Calculated properties

Measurements on KBe2BO3F2 (R32) at ambient pressure find a volume of 11.78 Å³/atom (diffraction). KBe2BO3F2 in R32, no. 155 (at 10 GPa) was studied in r²SCAN, where its volume equals 8.9 Å³ per atom. Within rigid-ion Morse (force field), Ba2TiSnO6 in P4/mmm, no. 123 (+1.5% biaxial strain in the (001) plane) is found to have an energy relative to the unstrained cell of 4.573 meV/atom and a mean in-plane stress, positive in tension of 3.547 GPa. CoNi2Cu4 in Imm2 (+0.75% uniaxial strain along [010]) was studied in EAM (force field), where its volume equals 11.5 Å³ per atom. ordered Sn0.25Ge0.75O2 in C2/m, no. 12 was studied in PBEsol, where its volume equals 10.1 Å³ per atom. In the lab, TaVO5 (Pnma) shows a volume of 16.19 Å³/atom (diffraction). TaVO5 in I4mm, no. 107 was studied in PBE, where its volume equals 17.4 Å³ per atom. Within PBE, a sheet of MoS2 is found to have an electron affinity of 4.25 eV. Mg2Hf3O8 in P6_3mc, no. 186 was studied in PBE0, where its calculated band gap equals 6.82 eV. Within r2SCAN0, NaLaSn2O6 in Fm-3m (at 7.5 GPa) is found to have a calculated band gap of 5.35 eV.